Computed values

* NbMoN2 in P-6m2: PET-OMAD-S (machine-learned potential) volume 10 Å³ per atom
* Ga2InN3 in P63mc: PET-OMat-S (machine-learned potential) formation energy -0.3 eV per atom
* Mo2Se3Te in P3m1: GW (G0W0@PBE) (remark: doubtful) calculated band gap 0.9 eV [lab value: Mo2Se3Te (alloy, P63/mmc): optical gap = 1.42 eV (1 layer, photoluminescence peak)]
* GaAl5As6 in Cm, -1% uniaxial strain along [100]: GFN1-xTB (tight binding) energy relative to the unstrained cell 0.559 meV/atom, uniaxial stress, positive in tension -0.804 GPa
* NbReS4 in P-6m2: PBE+D3(BJ) density 6.357 g/cm³, mean distance to the nearest neighbour 2.425 Å, lattice constant a 3.255 Å, lattice constant c 11.59 Å, mean distance from the Re site to its 6 nearest neighbours 2.395 Å
* TaNb2C3 in Immm, -1% biaxial strain in the (001) plane: PET-OMAD-S (machine-learned potential) energy relative to the unstrained cell 3.527 meV/atom, mean in-plane stress, positive in tension -5.229 GPa
* Ge2ZrHfO6 in Pmm2: optB88-vdW mean electron effective mass 0.53 electron masses
* In2AsN in P-4m2, -2% biaxial strain in the (001) plane: vdW-DF (remark: doubtful) density of states within about 0.2 eV of the Fermi level 0.188 states/eV per atom
* TaNbSe8 in P422, +2.4% biaxial strain in the (001) plane: PBE lattice constant a 6.136 Å, lattice constant c 6.448 Å, density 6.194 g/cm³, mean distance to the nearest neighbour 2.645 Å, shortest distance from Se to its first shell of neighbours 2.632 Å, longest distance from Se to its first shell of neighbours 2.703 Å
* Sn2SiGeO8 in P1: r²SCAN volume 18 Å³ per atom
* RuSi2 in Fm-3m, on the lattice of NiSi2: PBEsol density of states at the Fermi level 0.707 states/eV per atom, mean Fermi velocity 5.713 10⁵ m/s
* Si2GeO6 in C222, +2% biaxial strain in the (001) plane: rigid-ion Morse (force field) volume 15 Å³ per atom
* ThFe4Al8 in I4/mmm: PBEsol lowest optical phonon at the zone centre (negative if imaginary) 107.1 cm⁻¹
* TaSnSe4 in P-6m2: PBE+D3(BJ) resistivity times mean free path, ρλ (along c) 46.45 10⁻¹⁶ Ω m²
* Si3CGe2 in Imm2: PBEsol volume 17 Å³ per atom
* fct CoPt: SevenNet-0 (machine-learned potential) volume 14 Å³ per atom [lab value: volume = 13.34 Å³/atom (diffraction)]
* AlNbP2I2 in P2/m: LDA (remark: doubtful: it includes the strain energy of another functional's geometry) formation energy -0.4 eV per atom
* 2H-WSe2, -2% biaxial strain in the (0001) plane: PBE+D3(BJ) energy relative to the unstrained cell 12.54 meV/atom, mean in-plane stress, positive in tension -5.087 GPa
* AuAlSn2 in P-3m1, on the lattice of AuInSn2: r²SCAN density of states within about 0.2 eV of the Fermi level 0.379 states/eV per atom, mean Fermi velocity 9.681 10⁵ m/s
* DyCoSi in Pnma: PBE net magnetic moment 1.6 μB per atom
* AlGaB2P4 in P-42m: MACE-MPA-0 (machine-learned potential) formation energy -0.2 eV per atom
* CdO in Fm-3m: LDA bulk modulus 163 GPa [lab value: bulk modulus = 140 GPa]
* TiTaSi4 in F222, +1.5% uniaxial strain along [100]: PET-OMat-S (machine-learned potential) volume 15 Å³ per atom
* YMnO3 in R-3c: MACE-MPA-0 (machine-learned potential) volume 12 Å³ per atom [lab value: YMnO3 (P63cm): volume = 12.41 Å³/atom (293 K, diffraction)]
* Cu2GaAlO4 in P-3m1: PBEsol (remark: without LO-TO splitting) highest zone-center phonon frequency 775 cm⁻¹
* PbGePAs in R3m, at 2 GPa: PBE0 calculated smallest direct gap 1.804 eV
* ZnSiN2 in P3m1: PET-MAD-S 1.6 (machine-learned potential) bulk modulus 184 GPa
* MnFePt2 in I-4m2: RPBE (remark: not the ground state) density of states within about 0.2 eV of the Fermi level 0.735 states/eV per atom, mean Fermi velocity 3.243 10⁵ m/s, spin polarisation near the Fermi level -24.58 %, largest spin moment on one atom 3.516 μB
* WVSn2S8 in C2/m: PBEsol lattice constant a 12.28 Å, lattice constant b 7.589 Å, lattice constant c 6.535 Å, density 4.649 g/cm³, mean distance to the nearest neighbour 2.396 Å, β of the conventional cell 121.3 °
* Na5Cd2As3 in I4/mmm: r²SCAN volume 23 Å³ per atom
* As3GaN4 in P3m1: PBEsol volume 16 Å³ per atom
* ZrNbN2 in P-3m1: PBE formation energy -1.4 eV per atom